First-principles data

1. orthorhombic Ca2Ga3(211) surface (Immm): r²SCAN surface energy 0.71 J/m²
2. Y5CuTe4 (I4/m), (001) surface: r²SCAN adsorption energy of whole H2 in r2SCAN -0.22 eV
3. orthorhombic BaLaGaO4 (P212121): an estimate of Ce³⁺'s light (r²SCAN+U ΔSCF and a learned potential's force constants, scaled to measurement) estimated energy of Ce³⁺'s 5d-4f emission 2.87 eV
4. cubic SrPb31Se32 (Pm-3m), spin-unpolarized: r²SCAN+rVV10 formation energy -0.72 eV per atom
5. Zn3BeSe4 (P-43m): HSE volume 21.5 Å³ per atom
6. monoclinic Ag32Sn7OsSe32 (Cm): r²SCAN+rVV10 shear modulus 10 GPa, Young's modulus 28 GPa
7. trigonal RbAlW2O8 (P-3m1): r²SCAN+U formation energy -2.49 eV per atom
8. triclinic Hg8Cd3FeTe12 (P1): r²SCAN+rVV10 shear modulus 13 GPa, Young's modulus 35 GPa